Simulation summary

According to PBE, Sr2PbSnO6 in I4/m has a theoretical density of 6.806 g/cm³, a mean nearest-neighbour (NN) spacing of 2.203 angstrom, a cell parameter a of 5.834 angstrom, a c-axis length of 8.561 angstrom and a mean bond length between the Pb site and its 6 nearest neighbours of 2.189 angstrom. According to r2SCAN, In in R-3m, #166 has a theoretical density of 7.078 g/cm³, a cell parameter a of 3.607 angstrom, a c-axis length of 7.171 angstrom and a mean bond length between the In site and its 6 nearest neighbours of 3.170 angstrom. When In (distorted ccp, I4/mmm) is measured, the density is 7.31 g/cm³. At the rev-vdW-DF2 level, PbO in Pmn2<sub>1</sub>, #31 shows a theoretical density of 9.717 g/cm³, a mean nearest-neighbour (NN) spacing of 2.250 angstrom, a cell parameter a of 3.528 angstrom, a unit-cell parameter b of 6.056 angstrom and a mean bond length between the Pb site and its 3 nearest neighbours of 2.358 angstrom. Experimentally, PbO (litharge (tetragonal), P4/nmm) has a density of 9.35 g/cm³. According to rev-vdW-DF2, Ge2S3Se in P3m1 has a theoretical density of 4.311 g/cm³, a mean nearest-neighbour (NN) spacing of 2.459 angstrom, a cell parameter a of 3.474 angstrom, a c-axis length of 11.81 angstrom and a mean bond length between the Ge site and its 6 nearest neighbours of 2.468 angstrom. According to PBE, fluorite-type PtGa2 in Fm-3m has a theoretical density of 10.23 g/cm³, a mean nearest-neighbour (NN) spacing of 2.603 angstrom, a cell parameter a of 6.011 angstrom and a mean bond length between the Ga site and its 4 nearest neighbours of 2.603 angstrom. Experiment gives PtGa2 (Fm-3m) a = 5.911 Å (fluorite). At the PBEsol level, Zr<sub>2</sub>SrBaO<sub>6</sub> in Pmm2, #25 shows a theoretical density of 5.833 g/cm³, a mean nearest-neighbour (NN) spacing of 2.211 angstrom, a cell parameter a of 4.150 angstrom, a unit-cell parameter b of 8.294 angstrom, a c-axis length of 4.163 angstrom and a mean bond length between the Zr site and its 6 nearest neighbours of 2.078 angstrom. According to PBEsol, InScO<sub>3</sub> in R32, #155 (R32 order with 12% unlike pairs) has a theoretical density of 5.666 g/cm³, a mean nearest-neighbour (NN) spacing of 2.084 angstrom, a cell parameter a of 5.417 angstrom and a c-axis length of 28.75 angstrom. According to r2SCAN, MoP in P63/mmc has a theoretical density of 7.287 g/cm³, a mean nearest-neighbour (NN) spacing of 2.457 angstrom, a cell parameter a of 3.231 angstrom, a c-axis length of 6.398 angstrom and a mean bond length between the P site and its 6 nearest neighbours of 2.457 angstrom. Measurements on MoP (hexagonal, P-6m2) find a density of 7.34 g/cm³ (298 K). At the PBE level, Cu4SSe in Amm2 shows a theoretical density of 5.692 g/cm³, a mean nearest-neighbour (NN) spacing of 2.266 angstrom, a cell parameter a of 7.246 angstrom, a unit-cell parameter b of 4.034 angstrom, a c-axis length of 7.290 angstrom and a mean distance between the Cu site and its first-shell neighbors of 2.429 angstrom. At the PBE level, Pd<sub>2</sub>FeMn in P4/mmm, #123 (remark: not the ground state) shows a theoretical density of 9.297 g/cm³, a mean nearest-neighbour (NN) spacing of 2.702 angstrom, a cell parameter a of 3.972 angstrom, a c-axis length of 3.664 angstrom and a mean bond length between the Pd site and its 12 nearest neighbours of 2.737 angstrom. At the PBE level, PbHgGd in P6<sub>3</sub>/mmc, #194 shows a theoretical density of 11.37 g/cm³, a mean nearest-neighbour (NN) spacing of 3.165 angstrom, a cell parameter a of 5.207 angstrom, a c-axis length of 7.031 angstrom and a mean bond length between the Hg site and its 3 nearest neighbours of 3.006 angstrom. According to PBE, Sc<sub>2</sub>O<sub>3</sub> in C2/m, #12 has a theoretical density of 3.475 g/cm³, a mean nearest-neighbour (NN) spacing of 2.013 angstrom, a cell parameter a of 13.15 angstrom, a unit-cell parameter b of 3.282 angstrom, a c-axis length of 6.313 angstrom and a lattice angle β of the conventional cell of 104.6 degrees. Experimentally, Sc2O3 (Ia-3) has a density of 3.86 g/cm³ (calculated theoretical (pore-free) density). According to PBEsol, zinc-blende GaN in F-43m (-2.4% biaxial strain in the (110) plane) has a theoretical density of 6.328 g/cm³, a mean nearest-neighbour (NN) spacing of 1.918 angstrom, a shortest center-to-vertex distance in the Ga coordination polyhedron of 1.918 angstrom, a maximum first-shell Ga–neighbour separation r<sub>max</sub> of 1.935 angstrom and a strain perpendicular to the (110) plane of 1.491 %. When unstrained GaN (zincblende, F-43m) is measured, the density is 6.095 g/cm³. According to PBEsol, Ba2LaNbO6 in P4/mmm has a theoretical density of 6.102 g/cm³, a mean nearest-neighbour (NN) spacing of 2.265 angstrom, a cell parameter a of 4.340 angstrom, a c-axis length of 8.704 angstrom and a mean bond length between the La site and its 6 nearest neighbours of 2.264 angstrom. According to PBEsol, Co<sub>3</sub>TeO<sub>6</sub> in R3, #146 (remark: not the ground state) has a theoretical density of 6.354 g/cm³, a mean nearest-neighbour (NN) spacing of 1.984 angstrom, a cell parameter a of 5.120 angstrom, a c-axis length of 13.83 angstrom and a mean bond length between the Co site and its 6 nearest neighbours of 2.072 angstrom. When it is measured, a = 5.187, c = 13.802 Å (300 K, neutron powder diffraction). According to PBE, Ge3Sn3N8 in R3 has a theoretical density of 6.023 g/cm³, a mean nearest-neighbour (NN) spacing of 1.911 angstrom, a cell parameter a of 10.19 angstrom, a c-axis length of 6.313 angstrom and a mean bond length between the Sn site and its 4 nearest neighbours of 2.038 angstrom. According to PBEsol, CO<sub>2</sub> in P4<sub>2</sub>/mnm, #136 (at 4 GPa) has a theoretical density of 2.997 g/cm³, a mean nearest-neighbour (NN) spacing of 1.460 angstrom and a shortest interatomic distance involving C of 1.460 angstrom. Measurements on CO2 (solid, Pa-3) at ambient pressure find a density of 1530 kg/m³ (194 K). At the PBEsol level, ordered InGa0.5Al0.5Se3 in P-6m2, no. 187 shows a theoretical density of 5.460 g/cm³, a mean nearest-neighbour (NN) spacing of 2.567 angstrom, a cell parameter a of 4.173 angstrom, a c-axis length of 16.14 angstrom and a mean distance between the Se site and its first-shell neighbors of 2.604 angstrom. According to PBEsol, NbCo<sub>2</sub>Li<sub>3</sub>O<sub>6</sub> in C2/m, #12 has a theoretical density of 4.927 g/cm³, a mean nearest-neighbour (NN) spacing of 1.982 angstrom, a cell parameter a of 15.05 angstrom, a unit-cell parameter b of 2.981 angstrom, a c-axis length of 5.205 angstrom and a lattice angle β of the conventional cell of 109.0 degrees. According to PBE+D3(BJ), Sn<sub>5</sub>SSe<sub>5</sub>Te<sub>4</sub> in P3m1, #156 has a theoretical density of 6.293 g/cm³, a mean nearest-neighbour (NN) spacing of 2.790 angstrom, a cell parameter a of 3.901 angstrom, a c-axis length of 30.65 angstrom and a mean bond length between the Sn site and its 6 nearest neighbours of 2.818 angstrom. At the PBE level, SnPbTl<sub>2</sub>I<sub>6</sub> in P4/mmm, #123 shows a theoretical density of 4.979 g/cm³, a mean nearest-neighbour (NN) spacing of 3.365 angstrom, a cell parameter a of 6.296 angstrom, a c-axis length of 12.59 angstrom and a mean bond length between the Tl site and its 12 nearest neighbours of 4.454 angstrom. According to PBE+D3(BJ), InAs in P4/nmm, #129 has a theoretical density of 6.723 g/cm³, a mean nearest-neighbour (NN) spacing of 2.799 angstrom, a cell parameter a of 4.600 angstrom, a c-axis length of 4.430 angstrom and a mean bond length between the As site and its 4 nearest neighbours of 2.799 angstrom. When InAs (phase not stated) is measured, the density is 5.67 g/cm³ (single crystal, 4 K). At the PBEsol level, Sr2Zn4TlIn in R-3m shows a theoretical density of 7.079 g/cm³, a mean nearest-neighbour (NN) spacing of 3.038 angstrom, a cell parameter a of 5.004 angstrom, a c-axis length of 24.53 angstrom and a mean distance between the Zn site and its first-shell neighbors of 3.189 angstrom. According to PBE, ordered Mg<sub>0.75</sub>Zn<sub>0.25</sub>O in Pm-3m, #221 (+1% biaxial strain in the (001) plane) has a theoretical density of 4.255 g/cm³, a mean nearest-neighbour (NN) spacing of 2.120 angstrom, a shortest center-to-vertex distance in the O coordination polyhedron of 2.120 angstrom, a maximum first-shell O–neighbour separation r<sub>max</sub> of 2.158 angstrom and a strain perpendicular to the (001) plane of -0.778 %.